Simulation summary

When the (10-10) surface of Hf3Sb2S3 in P-62m (12.5 Å film) is calculated with GGA-PBEsol, the calculated bandgap energy is 0.00 eV.
We ran MACE-MPA-0+D3(BJ) (machine-learned potential) on Ba1 Hf1 O6 Pb1 Zr1 in Pmmm and found that its volume per atom is 14.7 Å³/atom.
When Li2 N2 O3 S3 in C2 is calculated with revPBE+D3(BJ) (remark: doubtful), the effective mass of electrons is 1.20 m_0.
We ran DFT-LDA on the (11-20) surface of CoFe in R-3m (8.9 Å film) and found that its work function is 3.83 eV.
We ran r²SCAN on Si(111) surface (d_slab = 6.3 Å, hydrogen termination) and found that its EA is 3.41 eV.
We ran MACE-MPA-0 (machine-learned potential) on a neutral oxygen vacancy defect (next to 2 Ge and 1 Si) in Ge1 O4 Si1 in P-42_1m (24 atoms per supercell, pure elements as reference) and found that its E_form is 4.87 eV.
We ran r²SCAN on C3 V2 W1 in P-62c (remark: doubtful: it includes the strain energy of another functional's geometry) and found that its ΔHf is -0.16 eV/atom.
We ran PET-OMat-S+D3(BJ) (machine-learned potential) on Cd4STe3 in Pmm2 and found that its bulk modulus is 43 GPa.
When an oxygen substitutional on nitrogen (next to 3 Al and 3 Y) in Al2 N4 Sc1 Y1 in R-3m (1-in-16 replacement) is calculated with GGA-PBEsol, the cell length a is 3.095 Å, the unit cell dimension c is 30.21 Å, the ⟨d⟩ from the doped site to its 6 NNs is 2.263 Å and the atomic volume change ΔΩ/Ω0 is -0.591 %.
When a two-dimensional crystal of Mo1 S1 Se1 in P-3m1 (N = 2 layers) is calculated with PBE+D3(BJ), the IP is 5.80 eV.
When the (010) surface of Hf2TaC3 in Immm (9.1 Å film) is calculated with r²SCAN, the density of states N(E) averaged over approximately EF ± 0.2 eV is 0.190 states/eV per atom.
We ran PET-OMat-S (machine-learned potential) on Fe8SeSTe6 in Amm2 and found that its Debye characteristic temperature from elastic data is 200.8 K.
We ran PBE+D3(BJ) on S2 Se2 Sn1 Zr1 in P2/m and found that its volume per atom is 23.9 Å³/atom.
We ran AM05 on V substituting for W in WMoGe2Si2 in P4mm (1 in 4) and found that its density of states N(E) averaged over approximately EF ± 0.4 eV is 0.244 states/eV per atom.
When CrB-type HfNi(010) surface (thickness t = 4.9 Å) is calculated with PET-OMAD-S (machine-learned potential), the E_surf is 1.56 J/m².
When Al1 Cu1(11-20) surface in R-3m (thickness t = 8.3 Å) is calculated with GGA-PBE, the density of states N(E) averaged over approximately EF ± 0.2 eV is 0.435 states/eV per atom.
When SnO2 (P42/mnm) is measured, the band gap is 3.8 eV (rutile, powder, UV-vis-NIR diffuse reflectance). When rutile SnO2 in P42/mnm is calculated with GGA-PBE, the calculated lowest direct band-gap energy E_dir is 1.014 eV.
When a two-dimensional crystal of Hf2 S6 Zr1 in C2/m (1L) is calculated with DFT-LDA (remark: doubtful), the effective mass of electrons is 0.41 m_0.
We ran PET-OMat-S+D3(BJ) (machine-learned potential) on alpha-CsSnBr3 and found that its volume per atom is 39.5 Å³/atom.
We ran PET-OMat-S (machine-learned potential) on Al1 In1 N5 Sc3 in I4mm and found that its ΔHf is -1.28 eV/atom.
We ran revPBE+D3(BJ) on neutral antisite arsenic on the aluminum sublattice in Al1 As3 Ga2 in P3m1 (24-site supercell) and found that its calculated energy separation between the highest filled and lowest empty states is 0.000 eV.
We ran GGA-PBEsol on Al2 Ga1 In1 Te4 in I222 and found that its mean separation ⟨d⟩ between aluminum and its 4 closest neighbors is 3.004 Å.
We ran GGA-PBEsol on a neutral Li interstitial in MgMnO3 in R-3 (40-atom cell, from the pure elements) and found that its E_form is -1.35 eV.
When CdI2-type HfSe2 is calculated with PET-OMAD-S+D3(BJ) (machine-learned potential), the volume per atom is 22.5 Å³/atom.